Calculated properties

Sc₂PtPd [P4/mmm]
functional: PET-OMat-S (machine-learned potential)
bulk modulus: 122 GPa

InSeS [P2₁/c]
functional: PBEsol
hole mass (harmonic mean over directions): 0.759 m_e
shear modulus (Hill average): 15.07 GPa
Young's modulus (Hill average): 38.73 GPa
Poisson's ratio (Hill average): 0.285
longitudinal speed of sound in a polycrystal: 3.204 km/s

TaTiMo₁₀ [C2/m]
functional: MACE-MPA-0 (machine-learned potential)
transverse speed of sound in a polycrystal: 3.219 km/s
elastic Debye temperature: 427.5 K

BaSr3Cu4Sb4 [C2/m]
functional: r2SCAN
volume: 26.9 Å³ per atom

Ba3Sr3As4P2 [P-62m]
functional: PBEsol
remark: doubtful: the gap is so narrow that the bands may be inverted
mean electron mass: 0.25 electron masses

RaCaPd₂O₆ [P3m1]
functional: MS1
energy of formation: -1.56 eV per atom

YBiO2I2 [P4mm]
functional: MACE-MPA-0+D3(BJ) (machine-learned potential)
volume: 24.0 Å³ per atom

scheelite-type barium tungstate
functional: r2SCAN
static permittivity: 8.7
experimental value: static permittivity = 8.4 (powder, microwave permittivity measurement)